formula, symmetry, system, theory, remark, result, experiment
tetragonal SrTiO3, I4/mcm, "-3.6% biaxial strain in the (001) plane, other dimensions held", DFT (PBE), -, average nearest-neighbor distance 2.055 Å; shortest bond length from Sr to its first coordination sphere 2.551 Å; maximum first-shell bond length around strontium 2.940 Å, -
InSe, -, sheet, DFT (PBEsol), -, ionization potential (IP) 6.01 eV, -
AgCuNiSn, Pmm2, +1.5% uniaxial strain along [001], DFT (PBE), -, maximum first-shell bond length around copper 3.079 Å; mean transverse strain ε_trans -0.487 %, -
PbSnBa2O6, Fm-3m, (001) in-plane biaxial strain of -2%, PET-MAD-S 1.6+D3(BJ) (machine-learned potential), -, lowest zone-centre optic mode frequency (negative when imaginary) -117.0 1/cm, -
K4Ag2AsBi, Amm2, -, TPSS, -, me* 0.27 m₀, -
TaNb2TiO8, Pm, (010) in-plane biaxial strain of +1.2%, DFT (PBE), doubtful, magnetization M 0.02 μ_B/atom, -
hexagonal cadmium telluride, -, "(0001) plane strained biaxially by +1%, remaining dimensions unchanged", DFT (PBEsol), without LO-TO splitting, highest phonon wavenumber at q = 0 (without LO–TO splitting) 141 1/cm, unstrained CdTe (F-43m): highest zone-centre phonon = 141 cm⁻¹ (Raman scattering)
SnCo2Si, Imm2, -, DFT (PBE), -, a-axis lattice constant 5.090 Å; b lattice parameter 7.970 Å; c 8.804 Å; calculated density 7.383 g/cc; average nearest-neighbor distance 2.410 Å; shortest bond length from Sn to its first coordination sphere 2.516 Å, -
In3Ga2P3As2, R3m, at 3 GPa, DFT (PBEsol), -, a-axis lattice constant 4.035 Å; c 49.67 Å; calculated density 5.169 g/cc; average nearest-neighbor distance 2.455 Å; shortest bond length from In to its first coordination sphere 2.492 Å; maximum first-shell bond length around indium 2.537 Å, -
TiBi2PbO6, R32, P = 6 GPa, GW (G0W0@PBE), -, theoretical lowest direct band-gap energy E_dir 1.711 eV, -
NbVCSi, P4/mmm, -, MACE-MPA-0 (machine-learned potential), -, volume per atom 12.6 Å^3/atom, -
Ti3ZrO8, P2, P = 15 GPa, MACE-MPA-0 (machine-learned potential), -, lowest zone-centre optic mode frequency (negative when imaginary) -80.05 1/cm, -